Simulation summary

## K14(Se3)(PO4)4 in P1
r²SCAN results
ρ_calc: 2.85 g/cm³
energy above the convex hull of competing phases: 21 meV/atom
cohesive energy (E_coh): 4.29 eV per atom

## ZnAl2O4 spinel in Fd-3m
HSE results
formation energy: -2.76 eV per atom
experimental value: formation enthalpy = -493.6 kcal/mol, or -3.058 eV/atom (gahnite, 298 K)

## MnS2 in Pa-3
LDA results
ρ_calc: 5.04 g/cm³
energy above the convex hull of competing phases: 113 meV/atom
density of states at the Fermi level: 0.75 per eV per atom
experimental value: MnS2 (hauerite, Pa-3): density = 3.46 g/cm³ (from specific gravity)

## V4Si in Pmn2_1
r²SCAN results
ρ_calc: 5.92 g/cm³
energy above the convex hull of competing phases: 48 meV/atom
cohesive energy (E_coh): 5.04 eV per atom
density of states at the Fermi level: 0.82 per eV per atom

## Fe3Pt in Fm-3m
r²SCAN results
formation energy: -0.18 eV per atom

## NiPt2 in Immm
r²SCAN results
formation energy: -0.07 eV per atom

## BiMoSbSe5 in P1
r2SCAN+rVV10 results
volume per atom: 26.1 A^3/atom

## GdCu3O3 in P2/c
r²SCAN results
formation energy: -1.62 eV per atom

## YCrO4 in I41/amd
r2SCAN+U results
bulk elastic modulus: 138 GPa
experimental value: bulk modulus = 136 GPa (zircon, powder, 300 K, high-pressure XRD)

## FeIn2Ga2O6N in P63mc
r2SCAN+U results
volume per atom: 11.6 A^3/atom

## ZrV4As2 in P4_2/mnm
GGA-PBEsol results
volume per atom: 15.0 A^3/atom

## CuMgV2O6 in C222_1
r2SCAN+U results
computed electronic band gap: 0.49 eV

## Cr3CN2 in Immm
r²SCAN results
shear modulus μ: 181 GPa
Young modulus: 442 GPa

## Ti2TcO6 in Pnnm
r²SCAN results
volume per atom: 10.6 A^3/atom

## Ca3MoO5 in P21/c
r²SCAN results
ρ_calc: 4.08 g/cm³
energy above the convex hull of competing phases: 143 meV/atom
cohesive energy (E_coh): 5.66 eV per atom

## MoCrP2 in P-6m2, NM calculation
r²SCAN results
ρ_calc: 6.55 g/cm³
cohesive energy (E_coh): 4.51 eV per atom
density of states at the Fermi level: 0.476 per eV per atom

## CaMnSiO5 in C2/c
r²SCAN results
volume per atom: 10.8 A^3/atom

## ZrNb3Fe8 in I-42d
r²SCAN results
formation energy: -0.05 eV per atom

## Mg2MoSe3 in P-1
r2SCAN+rVV10 results
computed minimum direct band gap: 1.63 eV

## layered perovskite Cs3Sb2Br9
r2SCANh results
computed electronic band gap: 2.57 eV
experimental value: optical gap = 2.31 eV (layered vacancy-ordered perovskite, powder, UV-vis reflectance)

## Ca3PN in Pm-3m
r²SCAN results
ρ_calc: 2.64 g/cm³
energy above the convex hull of competing phases: 28 meV/atom
cohesive energy (E_coh): 4.10 eV per atom

## GaAl2MoTe6 in P1
r2SCAN+rVV10 results
ρ_calc: 5.50 g/cm³
energy above the convex hull of competing phases: 43 meV/atom
cohesive energy (E_coh): 3.55 eV per atom

## Y2NiO5 in C2/m
r2SCAN+U results
magnetization M: 0.00 μ_B/atom

## RbSnAs in P6_3mc
HSE06 with spin-orbit coupling results
minimum direct gap minus fundamental gap from HSE06 with spin-orbit coupling: 0.06 eV
SOC-induced band gap narrowing (HSE06): 0.06 eV